First-principles data

ScNaCs2H6, film, in (110) orientation,, slab thickness of about 9 Å | PBEsol | calculated smallest direct gap: 2.504 eV
InPS2Se2 [C2], (100) surface, 8.8 Å film | PBEsol | calculated smallest direct gap: 1.663 eV
InP(100) surface [P4_2/mnm, no. 136], 7.2 Å thick | PBEsol | calculated smallest direct gap: 1.173 eV [measured: bulk InP (zincblende, F-43m): band gap 1.42 eV]
Nb2Sn3S10 [C2/m], sheet, 1 layer | HISS | calculated smallest direct gap: 0.695 eV
SrRa2Po3(10-10) surface [P-3m1, no. 164], 17.4 Å thick | PBEsol | calculated smallest direct gap: 0.815 eV
RbSb2Se4(110) surface [P-1, no. 2], 10.6 Å thick | optPBE-vdW | calculated smallest direct gap: 1.355 eV
HfNH [F-43m], (110) surface, 10.4 Å film | HSE06 | calculated smallest direct gap: 2.823 eV
BeCd3S4 [I-42m] | EV93 | calculated smallest direct gap: 2.374 eV
AlGa4AsSb4(010) surface [Cm, no. 8], 8.5 Å thick | PBEsol | calculated smallest direct gap: 0.875 eV
ordered GaP0.5As0.5(010) surface [P2_1/m, no. 11], 13.7 Å thick | HSE12 | calculated smallest direct gap: 1.605 eV [measured: GaP0.5As0.5 (alloy, F-43m): smallest direct gap 2.04 eV (polycrystal, 1e+17 carriers per cm³, 300 K, electroreflectance)]
rock-salt PbPo(001) surface, 9.9 Å thick | TASK | calculated smallest direct gap: 1.248 eV
InBiS3(001) surface [Pnma, no. 62], 13.0 Å thick | HISS | calculated smallest direct gap: 3.015 eV [measured: InBiS3 (Pnma): band gap 1.3 eV (film, 500 nm, optical absorption)]